With DFT-PBEsol, we obtain for hexagonal NbP (niobium monophosphide) (P63/mmc, hexagonal) (relaxed from the NiAs structure type) a bulk modulus of 200 GPa. Experiment gives NbP (I41md) a bulk modulus of 207 GPa (synchrotron XRD in a diamond anvil cell). With DFT-r2SCAN, we obtain for inverse perovskite Sr3SnO a bulk modulus of 49 GPa. Calculations on cubic Ru3Sb (Pm-3m, cubic) (using the Ni3Sb cell parameters) with SevenNet-l3i5 (machine-learned potential) yield a bulk modulus of 485 GPa. With PET-OMat-S (machine-learned potential), we obtain for orthorhombic ZnCoF4 (Cmmm, orthorhombic) a bulk modulus of 98 GPa. With DFT-PBE, we obtain for tetragonal CsSnClBr2 (P4/mmm, tetragonal) a bulk modulus of 21 GPa. Calculations on wurtzite AlAs (P63mc) with DFT-PBE yield a bulk modulus of 67 GPa. In the lab, AlAs (cubic, F-43m) shows a bulk modulus of 78 GPa. With SevenNet-l3i5 (machine-learned potential), we obtain for Zn2SnGeO6 (R3) a bulk modulus of 179 GPa. Calculations on β-indium(II) selenide (P63/mmc symmetry prior to optimization) with PBE+D3(BJ) yield a bulk modulus of 27 GPa. In experiments on InSe (R3m), the bulk modulus is 34.6 GPa (the Reuss average, a lower bound, from the elastic constants). With MACE-MPA-0 (machine-learned potential), we obtain for monoclinic Mg2CdZn5O8 (Cm, monoclinic) a bulk modulus of 116 GPa. With PET-OMat-S (machine-learned potential), we obtain for monoclinic NbPtNi2Si4 (Pm, monoclinic) a bulk modulus of 158 GPa. With PET-MAD-S 1.6+D3(BJ) (machine-learned potential), we obtain for rhombohedral Na2SnMoO6 (R-3, rhombohedral) a bulk modulus of 154 GPa. With MACE-MPA-0 (machine-learned potential), we obtain for rhombohedral InGaNAs (R3m, rhombohedral) a bulk modulus of 73 GPa. With DFT-PBE, we obtain for cubic Ba3CaBr8 (Pm-3m, cubic) a bulk modulus of 26 GPa. With DFT-PBE, we obtain for InGa3Al2Sb6 (P3m1) a bulk modulus of 44 GPa. Calculations on wurtzite gallium(III) antimonide (P63mc, hexagonal) with revPBE yield a bulk modulus of 42 GPa. In the lab, GaSb (zincblende, F-43m) shows a bulk modulus of 56.3 GPa. With PET-OMAD-S (machine-learned potential), we obtain for trigonal ScYAlN3 (P3m1, trigonal) a bulk modulus of 138 GPa. Calculations on Pb3ZrTi2O9 (Pmm2) with MACE-MPA-0 (machine-learned potential) (remark: doubtful: it relaxed to a cell whose proportions differ from the given one's by over 8%) yield a bulk modulus of 67 GPa. With SevenNet-l3i5 (machine-learned potential), we obtain for LuCo4P2 (P42/mnm) a bulk modulus of 193 GPa. With PET-OMat-S (machine-learned potential), we obtain for half-Heusler HfNiSi a bulk modulus of 160 GPa. Calculations on Ti3Ta2 (P3m1) with PET-OMAD-S (machine-learned potential) yield a bulk modulus of 141 GPa. With PET-MAD-S 1.6 (machine-learned potential), we obtain for stishovite (silicon(IV) oxide) a bulk modulus of 289 GPa. In the lab, it shows a bulk modulus of 302 GPa (rutile-type (stishovite), ultrasonic interferometry). Calculations on cubic GaSc3N4 (P-43m, cubic) (using the GaY3N4 cell parameters) with DFT-PBE yield a bulk modulus of 60 GPa. With PET-MAD-S 1.6 (machine-learned potential), we obtain for orthorhombic Mg3SeTe2 (Imm2, orthorhombic) a bulk modulus of 39 GPa. Calculations on Ga2AlSb3 (I-4m2) with WC yield a bulk modulus of 53 GPa.